DFT-HSE06 predicts that monoclinic AsGeHgPSn [#6] (remark: doubtful) has a theoretical minimum direct band gap of 1.046 eV.
DFT-PBEsol gives trigonal Cd4MgS8Zn3 [#156] a theoretical minimum direct band gap of 1.236 eV.
DFT-PBEsol predicts that TaVO5 [Pmc21] (+1.5% biaxial strain in the (001) plane) has a theoretical minimum direct band gap of 1.836 eV.
DFT-HSE06 predicts that orthorhombic ordered Cd0.5Zn0.5Se [#38] (remark: doubtful) has a theoretical minimum direct band gap of 1.054 eV. Measurements on Cd0.5Zn0.5Se (alloy, F-43m) find a band gap of 2.1 eV (experimental value quoted from Adachi's 2009 compilation).
r2SCAN0 predicts that monoclinic Cl4Cu4I2KRb [#6] ((100) biaxial strain, ε_∥ = +4.5%, ε_⊥ = 0) has a theoretical minimum direct band gap of 4.302 eV.
HSE06+D3 gives C14H4S12 [P-1] a theoretical minimum direct band gap of 2.158 eV.
Hartree-Fock gives Hg5ZnS4Te2 [P3m1] a theoretical minimum direct band gap of 4.854 eV.
HSE06+D3 gives orthorhombic selenium dioxide (SeO2) [#26] (under 4 GPa) a theoretical minimum direct band gap of 5.555 eV.
DFT-PBEsol predicts that tetragonal In3N7Sc4 [#139] has a theoretical minimum direct band gap of 0.489 eV.
r2SCANh gives rhombohedral Sb2Sc2Se3Te3 [#160] (-1.5% (0001) biaxial strain) a theoretical minimum direct band gap of 1.209 eV.
DFT-PBEsol predicts that BaBe2ZnB2O6F2 [P-3] has a theoretical minimum direct band gap of 5.426 eV.
DFT-HSE06 gives ZrTiO4 [P-421m] (+2% uniaxial strain along [001]) a theoretical minimum direct band gap of 3.982 eV and a hole effective mass m_h* harmonically averaged over directions of 1.978 mₑ. Experiment gives unstrained ZrTiO4 (alloy, Pbcn) a band gap of 3.65 eV (diffuse reflectance at room temperature).
DFT-HSE06 gives orthorhombic AlGeO5Y [#55] ((010) biaxial strain, ε_∥ = +4.5%, ε_⊥ = 0) a theoretical minimum direct band gap of 5.303 eV.
r2SCAN+rVV10 gives tetragonal carbon disulfide (CS2) [#136] (under 6 GPa) a theoretical minimum direct band gap of 2.264 eV.
TASK gives trigonal Ga4NP3 [#156] (remark: doubtful: the gap is so narrow that the bands may be crossed or inverted) a theoretical minimum direct band gap of 0.114 eV.
DFT (LDA) gives MgAs4O8 [P-1] a theoretical minimum direct band gap of 1.630 eV.
optB88-vdW gives triclinic C6H14P4O4Te2 [#2] ((001) biaxial strain, ε_∥ = +2.4%, ε_⊥ = 0) a theoretical minimum direct band gap of 0.731 eV.
DFT-HSE06 predicts that Ag2ZnSiSe2Te2 [C2] (+2% uniaxial strain along [100]) has a theoretical minimum direct band gap of 1.201 eV.
r2SCAN0 gives cubic calcium hydride (CaH2) [#225] (-1% (001) biaxial strain) a theoretical minimum direct band gap of 5.208 eV, a strain energy of 1.152 meV/atom and a direction-averaged in-plane stress σ_ip (positive for tension) of -1.179 GPa.
TM predicts that orthorhombic NaS4ScSn [#74] has a theoretical minimum direct band gap of 0.721 eV.
M05-2X predicts that MgAgGaTe3 [Cm] has a theoretical minimum direct band gap of 3.613 eV.
SOGGA predicts that rhombohedral Ba2O8SrTa2 [#166] has a theoretical minimum direct band gap of 4.253 eV.
DFT-HSE06 gives monoclinic Mg2PbTe4Zn [#6] (+1.5% [100] uniaxial strain, lateral dimensions fixed) a theoretical minimum direct band gap of 2.085 eV and a median optical transition energy of 4.697 eV.
rVV10 predicts that rhombohedral B4CCl6O [#160] (under 4 GPa) has a theoretical minimum direct band gap of 3.818 eV.
LAK gives tetragonal HfO8TiZr2 [#139] a theoretical minimum direct band gap of 2.200 eV.
HISS gives tetragonal Bi2OS2 [#129] a theoretical minimum direct band gap of 1.448 eV and a hole effective mass m_h* harmonically averaged over directions of 0.158 mₑ. In the lab, it shows a band gap of 0.99 eV (tetragonal layered, CeOBiS2 type, powder, diffuse reflectance).
B1WC gives rhombohedral Pt2S3Se3Ti [#146] (in the TiSn2S3Se3 lattice) a theoretical minimum direct band gap of 1.818 eV.
GW (G₀W₀@r2SCAN) gives C18H12 [C2/c] a theoretical minimum direct band gap of 4.242 eV. In the lab, it shows an optical gap of 3.3 eV (20 K, transmission EELS).
HSE06@PBE predicts that trigonal ordered Zn0.5Hg0.5S [#156] (under 2 GPa) has a theoretical minimum direct band gap of 1.451 eV.
BLYP predicts that monoclinic ordered GaP0.5As0.5 [#8] (+3% (010) biaxial strain) has a theoretical minimum direct band gap of 0.381 eV. Experiment gives GaP0.5As0.5 (alloy, F-43m) a smallest direct gap of 2.04 eV (polycrystal, 1e+17 carriers per cm³, 300 K, electroreflectance).
r2SCAN-L predicts that tetragonal BiO4Y [#141] (-1.6% (001) biaxial strain) has a theoretical minimum direct band gap of 1.091 eV.
DFT-HSE06 predicts that rhombohedral CaCl6KNaSr [#146] has a theoretical minimum direct band gap of 6.719 eV.